Task: estimate the r2SCAN meta-GGA result for B2 AuZn (Pm-3m).
Answer: volume 15.7 Å³ per atom
Experimentally, it has a volume of 15.48 Å³/atom (diffraction).

Q: What does r2SCAN meta-GGA give for hexagonal ZrN (P6₃/mmc, no. 194) (+1.5% isotropic strain within the (0001) plane)?
A: The calculated band gap is 0.00 eV.
Experimentally, unstrained ZrN (NaCl type, Fm-3m) has a band gap of 0 eV (a metal, no gap).

Q: What does PET-OMAD-S (machine-learned potential) give for tetragonal NbTaS₅ (I4mm, no. 107) (under 2 GPa pressure)?
A: The volume is 32.2 Å³ per atom.

Q: What does PBE+D3 give for In2PAs (P-4m2) (+1% uniaxial strain along [100])?
A: The volume is 27.9 Å³ per atom.

Task: estimate the DFT (PBEsol) result for tetragonal NbRuSr₂O₆ (I4/m, no. 87) (under uniaxial strain of -2% in the [110] direction).
Answer: magnetic moment 0.10 μB per atom

Task: estimate the r2SCAN meta-GGA result for AlBAsSb (Pmm2).
Answer: density of states within about 0.2 eV of the Fermi level 0.035 states/eV per atom

Q: What does MACE-MPA-0 (machine-learned potential) give for monoclinic Nb₂TaHfC₄ (C2/m, no. 12)?
A: The lowest optical phonon at the zone centre (negative if imaginary) is 107.0 cm⁻¹.

Q: What does PET-OMat-S (machine-learned potential) give for orthorhombic BiGaAg₃Ni₃ (Pmm2, no. 25)?
A: The shear modulus (Hill average) is 22.93 GPa and the Young's modulus (Hill average) is 62.94 GPa.

Q: What does DFT (PBEsol) give for trigonal Mn₈Zr₃Si (P3m1, no. 156)?
A: The magnetic moment is 0.04 μB per atom.

Q: What does SevenNet-0 (machine-learned potential) give for Sb (Fm-3m)?
A: The volume is 27.6 Å³ per atom.
Experimentally, it has a volume of 24.49 Å³/atom (diffraction).

Task: estimate the HSE06@PBE result for WMoS2Se2 (P-6m2) (+1% uniaxial strain along [1-100]).
Answer: calculated band gap 1.25 eV
When WMoS2Se2 (alloy, P63/mmc) is measured, the optical gap is 1.74 eV (nanostructure, UV-Vis absorbance).

Task: estimate the PBE0@PBE result for monoclinic ZrNa₄CO₆ (C2, no. 5) (-1.5% isotropic strain within the (010) plane).
Answer: calculated band gap 5.89 eV